Simulation summary

When europium telluride (EuTe) (space group Fm3̄m) is calculated with r2SCAN+rVV10, the net magnetization is 3.50 μB per atom.

As measured, HoB2 (P6/mmm) has a net moment of 3 μB/atom (in a field of 5 T, at 2 K, by magnetisation, on a single crystal). When AlB2-type holmium diboride (-2% biaxial strain parallel to (0001)) is calculated with DFT-PBE, the net magnetization is 1.25 μB per atom.

When CrV₄TaO₁₂ (space group Cmmm) is calculated with DFT-r2SCAN, the net magnetization is 0.39 μB per atom.

When V₂SbO₅ (space group I4₁/amd) is calculated with DFT-r2SCAN, the net magnetization is 0.54 μB per atom.

When VSnHfSe₆ (space group P3m1) is calculated with DFT-r2SCAN, the net magnetization is 0.12 μB per atom.

We ran PW91 on Fe₃Pt₂Pd₃Ni₄ (space group P2/m) and found that its net magnetization is 1.14 μB per atom.

When a sheet of Re3Se5S is calculated with HSE03, the net magnetization is 0.33 μB per atom.

When gadolinium oxide (Gd₂O₃) (space group P4̄m2) is calculated with DFT-PBEsol, the net magnetization is 2.80 μB per atom.

We ran DFT-PBEsol on SrFePt (space group Imma) and found that its net magnetization is 0.88 μB per atom.

When Mn₂PBr (space group Cm) (+2% axial strain along [100] at fixed cross-section) is calculated with HSEsol, the net magnetization is 0.00 μB per atom.

We ran SCAN on diiron arsenide (Fe₂As) (space group P4/nmm) (alternating spin-up and spin-down (100) planes) and found that its net magnetization is 0.00 μB per atom.

We ran DFT (LDA) on Cu2CoSn (space group Fm-3m) and found that its net magnetization is 0.21 μB per atom.